First-principles data

When GaAlN2 (space group P4/mmm) is calculated with PBE, the computed smallest direct gap is 1.890 eV. When ordered Sn1.5Ge0.5SiN4 (space group #6) (at 6 GPa) is calculated with mBJ+SOC (remark: doubtful: the cell may not be fully relaxed), the computed smallest direct gap is 2.531 eV. We ran SCAN on ordered PbZr0.5Ti0.5O3 (space group #123) and found that its computed smallest direct gap is 2.066 eV. We ran HSE06@PBE on HfSn3O8 (space group #65) (-1% biaxial strain in the (001) plane) and found that its computed smallest direct gap is 3.424 eV. When B1 barium monosulfide (at 2 GPa) is calculated with HSE06, the computed smallest direct gap is 3.260 eV. In the lab, BaS (NaCl type, Fm-3m) at ambient pressure shows a smallest direct gap of 3.94 eV (single crystal, 2 K, direct gap at X point). When cubic boron antimonide is calculated with WC, the computed smallest direct gap is 2.398 eV. We ran GW (G0W0 from PBE) on ordered Zr0.5Ti0.5O2 (space group #115) (at 10 GPa) and found that its computed smallest direct gap is 3.990 eV. Experiment gives Zr0.5Ti0.5O2 (alloy, Pbcn) at ambient pressure a band gap of 3.65 eV (diffuse reflectance at room temperature). When CdSnO2 (space group #99) (on the lattice of MgSnO2) is calculated with LDA, the computed smallest direct gap is 0.900 eV. When ordered Si0.5Sn0.5 (space group #216) is calculated with GW (G0W0 from PBE), the computed smallest direct gap is 0.956 eV. When PbWO5 (space group #6) is calculated with PBEsol, the computed smallest direct gap is 1.472 eV. When ordered Cd0.5Zn0.5S0.5Se0.5 (space group #156) (-0.8% uniaxial strain along [0001]) is calculated with PBEsol, the computed smallest direct gap is 0.616 eV. Experiment gives Cd0.5Zn0.5S0.5Se0.5 (wurtzite, P63mc) a band gap of 2.45 eV (film, 300 K, optical transmission). When LiInTe2 (space group P3m1) is calculated with HSE06, the computed smallest direct gap is 0.525 eV. When LiInTe2 (tetragonal, I-42d) is measured, the band gap is 1.5 eV (direct). When LuAlO3 (space group Cm) is calculated with r²SCAN+rVV10, the computed smallest direct gap is 4.753 eV. We ran GW (G0W0 from PBE) on ordered Hf0.5Zr0.5O2 (space group #115) (+2.4% shear strain between [001] and [110]) and found that its computed smallest direct gap is 6.023 eV. We ran mBJ on MgCd2Zn3Se6 (space group #157) (+2.4% uniaxial strain along [1-100], other dimensions held) and found that its computed smallest direct gap is 2.593 eV. When zinc-blende cadmium monosulfide (+3% uniaxial strain along [001]) is calculated with GW (G0W0 from PBE), the computed smallest direct gap is 1.865 eV. When unstrained CdS (sphalerite, F-43m) is measured, the band gap is 2.4 eV. When In3Ga3S2Se4 (space group #8) is calculated with HSE06@PBE, the computed smallest direct gap is 1.450 eV. When Zn3S2Se (space group #21) is calculated with PBE, the computed smallest direct gap is 1.038 eV. When CdZn2SSe2 (space group P3m1) (at 1.5 GPa) is calculated with r2SCAN, the computed smallest direct gap is 1.833 eV. We ran PBE+D3 on 4H-stannic sulfide (+0.8% biaxial strain in the (0001) plane) and found that its computed smallest direct gap is 1.132 eV. Experimentally, unstrained SnS2 (P-3m1) has a smallest direct gap of 2.88 eV (optical measurement). When InGaAl4N6 (space group #156) (at 7.5 GPa) is calculated with PBE0@PBE, the computed smallest direct gap is 3.395 eV. When CdSnS3 (space group #148) is calculated with HSE03, the computed smallest direct gap is 1.495 eV. When sphalerite (zinc monosulfide) (+2% biaxial strain in the (001) plane) is calculated with GW (G0W0 from PBE), the computed smallest direct gap is 3.332 eV. As measured, unstrained ZnS (zincblende, F-43m) has a band gap of 3.54 eV (300 K, direct). We ran mBJ on Cs2LiIrC6N6 (space group #225) (+3.6% biaxial strain in the (001) plane, other dimensions held) and found that its computed smallest direct gap is 6.290 eV.